Simulation summary

compound; symmetry; system; experiment; theory; remark; result
pyrite-type GeN2; Pa-3; +1.5% biaxial strain in the (001) plane; -; DFT-HSE06; -; computed band gap Eg 3.53 eV
LaYPdGa; Amm2; -; -; r2SCAN+SOC; -; heat of formation -0.75 eV per atom
tetragonal AlMn2Pb; I4mm; -; -; r2SCAN+rVV10; -; "D(E) averaged from about 0.2 eV below to about 0.2 eV above EF 0.730 states/eV per atom; average band velocity magnitude at EF 1.934 10⁵ m/s"
trigonal OTi6; P-31m; ε_[11-20] = -2%, uniaxial; -; DFT-HSE06; -; "D(E) averaged from about 0.2 eV below to about 0.2 eV above EF 0.463 states/eV per atom; strain energy 3.737 meV per atom; tension-positive uniaxial stress -4.067 GPa"
tetragonal AgAl2Zr2; P4/mbm; -; -; PET-OMat-S (machine-learned potential); without LO-TO splitting; maximum zone-center phonon frequency (no LO-TO splitting) 377 cm-1
Ta2W5; R-3m; -; -; PET-MAD-S 1.6 (machine-learned potential); -; bulk modulus 206 GPa
Ta2Pd; I4/mcm; on the lattice of Ta2Ni; -; HSE12; -; D(E) averaged from about 0.2 eV below to about 0.2 eV above EF 0.623 states/eV per atom
monoclinic AgTe2Y; P2/m; -; -; DFT-PBEsol; -; average volume per atom 29.8 A^3/atom
monoclinic AlLaNi; C2/m; -; -; DFT-PBEsol; -; bulk resistivity at room temperature 34.5 μΩ·cm
orthorhombic B2NP; Pmn2_1; shear strain of +3.6% between the [100] and [010] directions; -; GFN1-xTB (tight binding); -; "strain energy 6.700 meV per atom; shearing stress (τ) 6.758 GPa"
tetragonal AlCo2Ni; P4/mmm; -; -; PBEsol+DMFT; -; "largest long-lived d-shell local moment in the paramagnetic state 0.836 μ_B; highest instantaneous on-site magnetic moment of the d electrons 1.581 μ_B; quasiparticle mass enhancement factor m*/mb 2.276"
L10 CoPt; -; ε = +2% along [001], all other strain components zero; CoPt (P4/mmm): ordered moment = 1.7 μB (for Co, on a powder); DFT-HSE06; -; "D(E) averaged from about 0.2 eV below to about 0.2 eV above EF 0.403 states/eV per atom; spin polarization ratio near the Fermi energy -44.12 %; maximum local spin moment 2.370 μ_B"
monoclinic Cu2S4SiZn; Pc; -; Cu2S4SiZn (α, orthorhombic): band gap = 3.25 eV; DFT (LDA); -; computed band gap Eg 1.74 eV
tetragonal O8TaVY2; I-4m2; -; -; PET-OMAD-S (machine-learned potential); -; average volume per atom 13.8 A^3/atom
rhombohedral Ag2O6SiTe; R3; -; -; DFT-r2SCAN; -; average volume per atom 12.3 A^3/atom
Mg2PtAuSb2; P-4m2; -; -; PET-OMAD-S (machine-learned potential); -; average volume per atom 21.4 A^3/atom
orthorhombic BrILu2S2; Pmm2; -; -; r2SCAN+D3(BJ); -; average volume per atom 30.0 A^3/atom
tetragonal NbSe4; P4/mcc; -; -; DFT-r2SCAN; -; average volume per atom 22.9 A^3/atom
trigonal HfOSn; P3m1; -; -; SCAN+rVV10; -; "D(E) averaged from about 0.2 eV below to about 0.2 eV above EF 0.255 states/eV per atom; average band velocity magnitude at EF 8.121 10⁵ m/s"
rhombohedral BaO3Ti; -; under biaxial strain of +2.4% in the (0001) plane; -; DFT-r2SCAN; -; lattice strain Δd/d0 of the (0001) planes -0.532 %
cubic Mo6SiZn; Pm-3; -; -; DFT-PBEsol; -; "ν (Hill average) 0.279; longitudinal acoustic velocity (polycrystalline average) 6.734 km/s; shear sound speed (polycrystalline) 3.731 km/s; Debye temperature ΘD from the average sound velocity 507.3 K"
monoclinic C4Mo3Zr3; C2; -; -; DFT-r2SCAN; -; "electron-phonon coupling strength λ 0.722; electron mean free path λ (300 K) 1.889 nm"
rhombohedral Al2AsIn2P3; R3m; ε_[0001] = -1%, uniaxial; -; DD-RSH-CAM; -; computed min. direct gap 1.856 eV
tetragonal CuTiZr; P4/mmm; -; -; DFT-PBEsol; -; "basal-plane ρλ 15.16 10⁻¹⁶ Ω m²; ρ × λ parallel to the c axis 28.53 10⁻¹⁶ Ω m²; ν (Hill average) 0.319; longitudinal acoustic velocity (polycrystalline average) 5.388 km/s; shear sound speed (polycrystalline) 2.776 km/s; Debye temperature ΘD from the average sound velocity 361.7 K"
KNaCu2Se2; P-3m1; -1% biaxial strain in the (0001) plane; -; DFT-HSE06; -; lowest optical-branch frequency at the BZ center (negative for an imaginary mode) 49.73 cm-1
antiperovskite CFe3Zn; -; -; -; r2SCAN+rVV10; -; average volume per atom 11.0 A^3/atom
orthorhombic ordered Al0.5In0.5N; Pmc2_1; -; Al0.5In0.5N (alloy, wurtzite, P63mc): optical gap = 2.56 eV (film, sputtered on sapphire, degenerate n-type 10^20-10^21 cm-3, Burstein-Moss shifted); DSH; -; computed band gap Eg 2.82 eV
tetragonal Ba2O6SnZr; P4/mmm; -; -; MACE-MPA-0 (machine-learned potential); without LO-TO splitting; maximum zone-center phonon frequency (no LO-TO splitting) 662 cm-1
Ge2Te5; C2/m; -; -; DFT-HSE06; -; computed band gap Eg 0.36 eV
tetragonal Cr4In; I4/m; -; -; DFT-HSE06; -; lowest optical-branch frequency at the BZ center (negative for an imaginary mode) 175.9 cm-1
orthorhombic K3S2Se2Ta; Fmm2; -; -; DFT-PBEsol; -; bulk modulus 17 GPa
Rh3Zn; P63/mmc; on the lattice of Cu3Zn; -; DFT-PBEsol; -; "phonon-limited in-plane resistivity ρab at 300 K 17.77 μΩ·cm; c-axis resistivity due to electron-phonon scattering at 300 K 35.90 μΩ·cm; electron-phonon coupling strength λ 0.439; electron mean free path λ (300 K) 4.822 nm"